According to PET-OMat-S (machine-learned potential), tetragonal CuAl3P2S2 (space group P-4m2, #115) has a B_0 of 81 GPa.
Measurements on SiO2 (amorphous, fused silica) at ambient pressure find a static permittivity of 3.75 (293 K). According to DFT (PBEsol), monoclinic SiO2 (space group P2_1, #4) (under 16 GPa pressure) has a static dielectric constant κ of 5.
According to PET-MAD-S 1.6 (machine-learned potential), tetragonal RuIn3 (space group P4_2/mnm, #136) has a lowest q = 0 optical phonon frequency ν_opt (minus sign if imaginary) of 56.56 cm-1.
According to DSH, rhombohedral K2TlAsF6 (space group R3, #146) has a theoretical lowest direct bandgap of 7.836 eV.
According to PET-OMat-S (machine-learned potential), orthorhombic ordered Ta0.5Nb0.5P (space group Pmm2, #25) has a lowest q = 0 optical phonon frequency ν_opt (minus sign if imaginary) of 78.78 cm-1.
According to r2SCAN+SOC, beta-ZrSi (remark: doubtful) has a mean carrier speed at the Fermi energy of 4.955 10⁵ m/s.
According to HSE12+SOC, orthorhombic CaAgGa2Si (space group Imm2, #44) (fixed CaCuGa2Si cell) has a theoretical energy gap of 0.0 eV.
According to DFT (PBEsol), monoclinic Pb2CrSbO6 (space group C2/m, #12) has a ΔE_f of -1.4 eV/atom.
According to DFT (PBEsol), tetragonal SrZn2SiAs (space group I4mm, #107) has a product of resistivity and electron mean free path along the c direction of 9.049 10⁻¹⁶ Ω m².
Experimentally, CeCuSi (P63/mmc) has a volume of 20.44 Å³/atom (diffraction). According to DFT (PBEsol), hexagonal CeCuSi (space group P6_3/mmc, #194) has an average volume per atom of 19 Å3/atom.
According to PET-MAD-S 1.6 (machine-learned potential), NbRuAs (space group F-43m) has a longitudinal wave speed c_L in a polycrystal of 5.505 km s⁻¹, a transverse elastic wave velocity in the polycrystal of 2.729 km s⁻¹ and a Debye temperature (elastic) of 350.5 K.
At the DFT-LDA level, TiNbCoSi2 (space group I-4m2) (at 7.5 GPa) shows an electronic DOS in a window of about ±0.2 eV centered on the Fermi energy of 1.078 states/eV per atom, a spin polarisation in the vicinity of the Fermi level of 8.10 % and a maximum site-projected spin moment of 0.794 μ_B.
According to DFT (PBEsol), tetragonal K2AgOBr (space group P4/mmm, #123) (fixed K2NaOBr cell) has a lowest q = 0 optical phonon frequency ν_opt (minus sign if imaginary) of 38.22 cm-1.
At the DFT (r2SCAN) level, rhombohedral PbSnSSe (space group R-3m, #166) ((0001) plane strained biaxially by -2%) shows a lowest q = 0 optical phonon frequency ν_opt (minus sign if imaginary) of -41.78 cm-1.
According to hybrid DFT (HSE06), L21 Co2MnGa ((111) plane strained biaxially by -2%) (remark: doubtful) has a strain-induced change in total energy of 9.241 meV atom⁻¹ and a mean in-plane normal stress in the tension-positive convention of -5.811 GPa.
According to r2SCAN+D3(BJ), trigonal ordered Ga0.625Al0.375Te0.125Se0.875 (space group P3m1, #156) ((0001) in-plane biaxial strain of -2.25%, no out-of-plane cell relaxation) has a lowest q = 0 optical phonon frequency ν_opt (minus sign if imaginary) of 13.44 cm-1.
At the PET-OMat-S (machine-learned potential) level, cubic ordered Mn3Al0.5Ga0.5N (space group Fm-3m, #225) shows a ΔE_f of -0.4 eV/atom.
According to hybrid DFT (HSE06), Ti3TaIn2 (space group P4/mmm) has a lowest q = 0 optical phonon frequency ν_opt (minus sign if imaginary) of 95.37 cm-1.
According to DFT (r2SCAN), rhombohedral ordered Si0.5Ge0.25Sn0.25 (space group R-3m, #166) (remark: without LO-TO splitting) has a highest phonon wavenumber at q = 0 (without LO–TO splitting) of 464 cm-1.
According to PBEsol0, rhombohedral ordered GaP0.6Sb0.4 (space group R3m, #160) has a theoretical energy gap of 0.9 eV.
According to DFT (r2SCAN), CaPbF6 (space group Fm-3m) (at 4 GPa) has a static dielectric constant κ of 6.
At the LAK level, Ta2Al (space group P63/mmc) shows an electronic DOS in a window of about ±0.2 eV centered on the Fermi energy of 0.581 states/eV per atom.
At the PET-MAD-S 1.6+D3(BJ) (machine-learned potential) level, α-As2Te3 (space group C2/m, #12) ((001) plane strained biaxially by +2%) shows a strain-induced change in total energy of 2.904 meV atom⁻¹ and a mean in-plane normal stress in the tension-positive convention of 0.753 GPa.
According to DD-r2SCANH, tetragonal Zn2SnO4 (space group I4_1/amd, #141) (under 9 GPa pressure) has a theoretical energy gap of 3.6 eV.